crystal; space group; system; theory; remark; result; experiment
Cd8SeSTe6; Cm; -; PET-OMAD-S (machine-learned potential); -; mean atomic volume 32.1 Å³/atom; -
GeSi9C4; Cm; neutral C-on-Si antisite (site 9 of 9), 42-atom cell; PBEsol; -; density of states within about 0.4 eV of the Fermi energy 0.160 states/eV per atom; -
SnSi2Ge3; Pmn2_1; -; rev-vdW-DF2; doubtful: the gap is so narrow that the bands may be inverted; hole conductivity effective mass (directional harmonic mean) 0.042 m₀; -
GaAlP2; P3m1; (11-20) surface, 7.8 Å film; PBEsol; doubtful: it includes the strain energy of another functional's geometry; surface formation energy 0.86 J/m²; -
CdCl2; R-3m; neutral Cl self-interstitial (Cl_i), 48 atoms per supercell; r²SCAN+D3(BJ); -; "net spin magnetization integrated over the cell 1 Bohr magnetons; maximum spin magnetic moment on a single atom 0.449 Bohr magnetons"; -
Co4Cu; Immm; -; MEAM (force field); -; lowest zone-centre optic mode frequency (negative when imaginary) 121.5 cm-1; -
HfZr4C2N3; Cm; P at the C position (P_C) (next to 2 Hf and 4 Zr), substituted fraction x = 1/6; PW91; -; density of states within about 0.4 eV of the Fermi energy 0.269 states/eV per atom; -
diamond cubic Si(001) surface; Fd-3m; H-capped slab of thickness 14.9 Å; LDA; -; ionization potential (IP) 5.01 eV; -
zinc-blende TiC(110) surface; F-43m; film 14.9 angstroms in thickness; HSE06; -; calculated smallest direct gap 0.922 eV; -
alpha-cristobalite SiO2; P41212; (001) surface, 8.8 Å film; PW91; doubtful: it includes the strain energy of another functional's geometry; surface formation energy 1.98 J/m²; SiO2 (amorphous): mean surface energy = 0.26 J/m² (296 K, total surface energy (enthalpy), heat of solution)
LiRhAl2; Fm-3m; -; PBEsol; -; a-axis length 6.002 angstrom; a = 5.977 Å (diffraction)
MnS; R-3m; neutral interstitial B (B_i), in the manganese-rich limit, using a cell of 28 atoms; RPBE; doubtful: it includes the strain energy of another functional's geometry; E_f 3.65 eV; -
LaAuSn; P6_3mc; ε_biaxial = +1.2%, strain plane (0001); r²SCAN; -; density of states within about 0.4 eV of the Fermi energy 0.168 states/eV per atom; -
face-centered cubic Au(111) surface; -; film 7.2 angstroms in thickness; PBE; -; calculated Eg 0.00 eV; bulk Au (Fm-3m): band gap = 0 eV (a metal, no gap)
MgIn2Sb(010) surface; Cm; film 4.1 angstroms in thickness; PBE+D3(BJ); -; work function Φ 4.24 eV; -
ordered In0.5Al1.5O3; R3; -; PBE; -; hole conductivity effective mass (directional harmonic mean) 2.241 m₀; -
La4BiSb; I4mm; Sn at the Sb position (Sn_Sb), substituted fraction x = 1/5; PBE; -; density of states within about 0.4 eV of the Fermi energy 1.230 states/eV per atom; -
zinc-blende Sn0.5Ge0.5; -; Al at the Sn position (Al_Sn), substituted fraction x = 1/16; PBE; doubtful; density of states within about 0.4 eV of the Fermi energy 0.119 states/eV per atom; -
fcc Ru; -; -; PBE; -; mean atomic volume 13.9 Å³/atom; Ru (P63/mmc): volume = 13.57 Å³/atom (diffraction)
RuIn2; Fddd; neutral vacant In site (Va_In), 24 atoms per supercell; PBEsol; -; "average outward displacement of the defect's nearest neighbors -0.067 angstrom; maximum atomic displacement in the host lattice 0.722 angstrom"; -
VW3; Fm-3m; -; PET-OMat-S (machine-learned potential); -; mean atomic volume 15.5 Å³/atom; -
SnCSi6; P-42m; neutral interstitial Cu (Cu_i), 32-atom supercell, referenced to the pure elements; PBE+rVV10L; doubtful: it includes the strain energy of another functional's geometry; E_f 0.06 eV; -
RbLaF4; R-3m; -; PBEsol+D3(BJ); -; mean atomic volume 18.2 Å³/atom; RbLaF4 (Pnma): volume = 16.84 Å³/atom (295 K, diffraction)
half-Heusler MgCuSn; -; Al at the Mg position (Al_Mg), substituted fraction x = 1/8; PBEsol; -; density of states within about 0.4 eV of the Fermi energy 0.311 states/eV per atom; -
HfZrC2; R-3m; B substituting for C, 1 in 32; r²SCAN; -; "a-axis length 3.309 angstrom; c-axis length 16.21 angstrom; mean distance between the dopant and its 6 nearest neighbours 2.375 angstrom; change in cell volume per atom 0.300 %"; -
B2NP(11-20) surface; R3m; film 7.2 angstroms in thickness; PBE; -; ionization potential (IP) 4.99 eV; -
Bi2Te2S; R-3m; nanosheet, 3-layer-thick film; LDA; -; electron affinity χ 4.90 eV; -
WTi4C5; R-3m; S at the C position (S_C) (site 2 of 3), 20% S substitution; PBEsol; -; "a-axis length 3.102 angstrom; c-axis length 39.17 angstrom; mean distance between the dopant and its 6 nearest neighbours 2.507 angstrom; change in cell volume per atom 9.242 %"; -
gamma-GaSe; -; nanosheet, 2-layer-thick film; PBE0@PBE; -; calculated smallest direct gap 2.912 eV; GaSe (R3m): band gap = 3.5 eV (film, doped, 1 layer, 77 K, Scanning tunnelling spectroscopy)
TiAl; P-6m2; Si at the Al position (Si_Al), substituted fraction x = 1/18; PBE; -; density of states within about 0.4 eV of the Fermi energy 1.066 states/eV per atom; -
ordered Hf0.5Zr0.5N; R-3m; -; r²SCAN; -; "density of states within about 0.2 eV of the Fermi energy 0.303 states/eV per atom; Fermi-surface average of vF 8.515 10⁵ m/s"; -
SnSi5Ge6; C2; Ga substituting for Sn, 1 in 4; MACE-MPA-0 (machine-learned potential); -; substitution energy E_sub -0.17 eV; -